First-principles data

| Formula | Space group | System | Theory | Remark | Result | expt. |
|---|---|---|---|---|---|---|
| TaWSi4 | #22 | - | GGA-PBEsol | - | density of states within about 0.4 eV of the Fermi energy 0.382 states/eV per atom; highest Gamma-point phonon wavenumber of the calculated cell 440.4 cm-1 | - |
| HfTiN2 | #123 | N-site C (CN) (next to 2 Hf and 4 Ti), 1 in 16 | GGA-PBEsol | - | density of states within about 0.4 eV of the Fermi energy 0.390 states/eV per atom | - |
| InGaSe2 | P-3m1 | - | MACE-MPA-0+D3(BJ) (machine-learned potential) | - | VRH shear modulus G 18.38 GPa; Hill-averaged Young's modulus 46.69 GPa; elastic stiffness c11 77.08 GPa; elastic stiffness c12 27.33 GPa; elastic stiffness c13 12.61 GPa; elastic stiffness c33 54.12 GPa | - |
| BP | #44 | under -1.2% of biaxial strain in the (110) plane | GGA-PBEsol | - | calculated largest eigenvalue gap in the neighborhood of the Fermi level 0.963 eV; calculated highest occupied to lowest unoccupied eigenvalue gap 0.963 eV | unstrained BP (F-43m): band gap = 2.0 eV (300 K) |
| LaAlO3 | I4/mcm | - | GGA-PBE | - | static relative permittivity 29.7 | LaAlO3 (phase not stated): static permittivity = 24.1 (at 145 GHz, K11 ≈ K33) |
| TaW2Si6 | #12 | Ta-site vanadium, 1 in 5 | r²SCAN | - | unit-cell edge length a 8.517 Å; unit-cell parameter b 3.220 Å; unit-cell parameter c 9.666 Å; average nearest-neighbor distance at the 10-coordinate dopant site 2.595 Å; volumetric strain based on volume per atom -0.849 % | - |
| CdZn5 | #187 | neutral Zn vacancy (VZn) (site 3 of 3), 24-atom cell | GGA-PBE | - | density of states within about 0.4 eV of the Fermi energy 0.290 states/eV per atom | - |
| Bi3SbS2Te4 | #8 | - | optB88-vdW | doubtful: it includes the strain energy of another functional's geometry | formation energy -0.28 eV per atom | - |
| Co2FeAl | Fm-3m | - | GGA-PBEsol | - | average volume per atom 11.2 Å³/atom | - |
| BaMn2Sb2 | #139 | neutral Ba vacancy (VBa), 25-atom cell | r²SCAN | - | mean outward relaxation of the nearest neighbours around the defect 0.025 Å; largest atomic shift in the host crystal 0.147 Å | - |
| PtTe | #166 | Pt-site Bi (BiPt), 1 in 14 | PET-OMat-S (machine-learned potential) | - | substitutional energy 1.32 eV | - |
| Ge3Si5 | #6 | - | rev-vdW-DF2 | - | calculated largest eigenvalue gap in the neighborhood of the Fermi level 0.552 eV; calculated highest occupied to lowest unoccupied eigenvalue gap 0.552 eV | - |
| B32 LiZn | - | - | GGA-PBEsol | - | formation energy -0.18 eV per atom | - |
| α-MoTe2 | - | 2D sheet, 1 layer | GLLB-SC | - | electron effective mass m* 0.56 m_e | - |
| Pd3Ga7 | #229 | neutral Ga vacancy (VGa) (4-fold site), 40-atom cell, Ga-rich | SevenNet-l3i5 (machine-learned potential) | - | formation energy 0.82 eV | - |
| Cu | - | (110)-oriented surface, 8.8 Å film | GGA-PBE | - | workfunction 4.35 eV | work function = 4.48 eV (single crystal, (110) face, photoelectric yield) |